{"formula": "KTcO3", "sg": "Pm-3m, #221", "xc": "DFT-PBEsol", "ρ_calc [g/cc]": 5.33, "density of states at the Fermi level [per eV per atom]": 0.36}
{"formula": "Al3B4N", "sg": "Cm, #8", "xc": "r2SCAN, Reuss's bound at 300 K", "B_R (300 K, r2SCAN) [GPa]": 171}
{"formula": "NaSrP", "sg": "P-62m", "xc": "DD-r2SCANH with spin-orbit coupling", "theoretical E_gap [eV]": 2.47}
{"formula": "NaCaBe2As4", "sg": "P4mm, #99", "xc": "r2SCAN+rVV10", "average volume per atom [Å^3/atom]": 18.9}
{"formula": "TeSO5", "sg": "Cc, #9", "xc": "G0W0 with spin-orbit coupling", "theoretical E_gap [eV]": 5.87}
{"formula": "LaRuH5", "sg": "Immm, #71", "xc": "DFT-r2SCAN", "formation enthalpy [eV/atom]": -0.45}
{"formula": "BaIrGeH", "sg": "P3m1", "xc": "r2SCAN with spin-orbit coupling", "r2SCAN mean spin splitting at E_F [meV]": 253}
{"formula": "La2WO6", "sg": "P2/c, #13", "experiment": "La2WO6 (Pmn21): volume = 15.04 Å³/atom (298 K, diffraction)", "xc": "DFT-r2SCAN", "average volume per atom [Å^3/atom]": 14.3}
{"formula": "Hf6CoTe2", "sg": "P-62m, #189", "xc": "r2SCAN+rVV10, from the Fermi surface", "mean free-carrier plasma frequency ω_pl [eV]": 3.39}
{"formula": "CaTh3As4", "sg": "Pm-3m, #221", "case": "element: Th", "xc": "PBEsol, harmonic", "minimum PBEsol ω_opt at Γ (< 0 if imaginary) [cm⁻¹]": 66, "highest Γ-point phonon frequency without LO-TO splitting (PBEsol) [cm⁻¹]": 208, "lowest phonon frequency at cell-doubling q-points (PBEsol, negative if imaginary) [cm⁻¹]": 43, "PBEsol minimum phonon frequency ω_min (negative if imaginary, otherwise set to 0) [cm⁻¹]": 0, "maximum phonon frequency (PBEsol) [cm⁻¹]": 209, "average phonon frequency (PBEsol) [cm⁻¹]": 137}
{"formula": "MgZn2N2", "sg": "P-3m1, #164", "case": "temperature: 300", "xc": "self-consistent phonons (a learned potential corrected by r2SCAN, on DFT's structure as the potential relaxed it when warm)", "lowest static phonon frequency in the supercell at 300 K (SCPH, r2SCAN-corrected potential) [cm⁻¹]": 41, "static frequency of the softest cell-doubling mode at 300 K (SCPH, r2SCAN-corrected potential) [cm⁻¹]": 41, "static SCPH frequency of the lowest zone-center optical mode at 300 K using an r2SCAN-corrected MLIP [cm⁻¹]": 141, "anharmonicity measure σ at 300 K from SCPH with an r2SCAN-corrected potential": 0.27, "V(300 K) from SCPH with an ML potential corrected to r²SCAN [Å^3/atom]": 11.04, "vibrational free energy at 300 K from SCPH with an r2SCAN-corrected potential [meV/atom]": 22.9}
{"formula": "LiInGa", "sg": "Pnma, #62", "xc": "DFT-r2SCAN", "ρ_calc [g/cc]": 5.22, "energy relative to the most stable decomposition products [meV/atom]": 69, "cohesive energy E_c [eV/atom]": 2.49, "density of states at the Fermi level [per eV per atom]": 0.21}